According to HSE06, orthorhombic Ga2 Ni3 Zn3 in Pmmm, no. 47 has a D(E) averaged from about 0.2 eV below to about 0.2 eV above E_F of 0.291 states/eV per atom, a VRH shear modulus G of 47.74 GPa, a Young's modulus (Voigt–Reuss–Hill average) of 128.0 GPa, a VRH Poisson's ratio of 0.341, a longitudinal sound speed in the polycrystalline material of 4.845 km s⁻¹ and a transverse wave speed c_T in a polycrystalline solid of 2.382 km s⁻¹. According to r2SCAN-L, Ni6PdCo in P4/mmm has a D(E) averaged from about 0.2 eV below to about 0.2 eV above E_F of 1.204 states/eV per atom, an electron spin polarization in an energy window around E_F of -75.18 % and a maximum local spin moment of 1.829 Bohr magnetons. At the LDA level, 1T-vanadium diselenide shows a D(E) averaged from about 0.2 eV below to about 0.2 eV above E_F of 0.765 states/eV per atom, an average v_F of 2.800 10⁵ m/s, an electron spin polarization in an energy window around E_F of -0.50 % and a maximum local spin moment of 0.448 Bohr magnetons. According to PBEsol+SOC, SnPd in Pnma has a D(E) averaged from about 0.2 eV below to about 0.2 eV above E_F of 0.237 states/eV per atom. At the optB88-vdW level, tetragonal Ce2 Cu1 O4 in I4/mmm, no. 139 shows a D(E) averaged from about 0.2 eV below to about 0.2 eV above E_F of 1.282 states/eV per atom, an electron spin polarization in an energy window around E_F of 85.74 % and a maximum local spin moment of 0.663 Bohr magnetons. Experimentally, unstrained Co0.75Mn0.25 (alloy, Fm-3m) has an ordered moment of 0.6 μB (for Co, average moment). At the PBEsol level, hexagonal Co3 Mn1 in P63/mmc, no. 194 (+1% (0001) biaxial strain) shows a D(E) averaged from about 0.2 eV below to about 0.2 eV above E_F of 1.627 states/eV per atom, an electron spin polarization in an energy window around E_F of 46.04 %, a maximum local spin moment of 0.606 Bohr magnetons, an E(ε) − E(0) of 3.636 meV atom⁻¹ and an average in-plane stress (tensile positive) of 5.499 GPa. At the rev-vdW-DF2 level, hexagonal Au2 Sn3 in P63/mmc, no. 194 shows a D(E) averaged from about 0.2 eV below to about 0.2 eV above E_F of 0.441 states/eV per atom. According to OFR2, hexagonal Ir6 Ta1 Ti1 in P-6m2, no. 187 has a D(E) averaged from about 0.2 eV below to about 0.2 eV above E_F of 0.620 states/eV per atom.